Computed values

We ran LDA+U on Li₂CoCl₄ in Cmmm (uniaxial strain ε = +1.6% along [100]) and found that its magnetic moment is 0.43 μB/atom. Measurements on unstrained Li2CoCl4 (Cmmm) find a saturation moment per atom of 0.34 μB (powder, in a saturating field, 2.5 K, SQUID magnetisation at 70 kOe).

We ran PBE+D3(BJ) on BiSbSe₂ in P3m1 and found that its volumetric mass density is 7.219 g/cm3, its average nearest-neighbor distance is 2.894 Å, its lattice parameter along the a axis is 4.157 Å, its length of lattice vector c is 22.54 Å and its mean distance between the Se site and its first-shell neighbors is 3.037 Å.

We ran TPSS on WNb2SnS8 in C2/m (on the lattice of WTi2SnS8) and found that its density of electronic states g(E) within roughly 0.4 eV on either side of the Fermi level is 0.396 states/eV per atom.

When Y₂FeAlO₆ in Fm3̄m (at p = 20 GPa) is calculated with DFT-PBE, the density of electronic states g(E) within roughly 0.2 eV on either side of the Fermi level is 0.348 states/eV per atom, the electron spin polarization in an energy window around EF is -99.98 % and the largest local spin magnetic moment μ_spin is 0.792 μB.